compound; space group; functional; remark; calculated band gap [eV]; expt.
NiNbSe3; C2/m; DFT-LDA; -; 0.00; -
ThPaSb; P4/nmm; GGA-PBE; -; 0.00; -
PbB₂O₃F₂; No. 45; HSE; -; 6.45; -
FeZn₃Se₃S; No. 25; HSE; -; 2.47; -
KZnP; P63/mmc; DD-RSH-CAM with spin-orbit coupling; -; 1.88; -
LuB; No. 166; GGA-PBE; -; 0.00; -
CaSiN₂ (calcium silicon nitride); No. 19; HSE; -; 5.37; CaSiN2 (Pbca): optical gap 4.5 eV (at an unstated temperature, by diffuse reflectance)
AuAg₂Cl₅; No. 2; HSE; -; 2.27; -
Co₈Mn₅Ge₃; No. 65; r²SCAN; -; 0.00; -
NaSiO₃H; No. 4; r2SCAN+rVV10; -; 5.12; -
Sc₂TlF₇; No. 139; HSE; -; 5.77; -
RaRb₂F₄; No. 55; HSE; -; 7.31; -
TlBSe₃; No. 9; GGA-PBE; -; 0.88; -
Cs₂N₃Br; No. 123; HSE; -; 5.14; -
low-cristobalite gallium phosphate; -; HSE; -; 6.62; GaPO4 (P3121): band gap 7.1 eV
PbPdLa; No. 189; GGA-PBE; -; 0.00; -
AlInBaSe₄; No. 40; r2SCAN+rVV10; -; 2.76; -
PbCaSr; No. 129; HSE; -; 0.93; -
PdCdCl₆; No. 146; r2SCAN+rVV10; -; 1.67; -
vacancy-ordered double perovskite thallium zirconium chloride; No. 225; HSEsol; -; 4.57; -
CoVAs₂; No. 164; r²SCAN; -; 0.00; -
CoCs₃F₆; No. 12; r2SCAN+U; -; 2.48; -
CsSnBr₃ (cesium tin bromide); No. 161; r²SCAN; -; 1.69; -
Zn₄Ir₂Tm; No. 136; r²SCAN; 4f levels left out; 0.00; -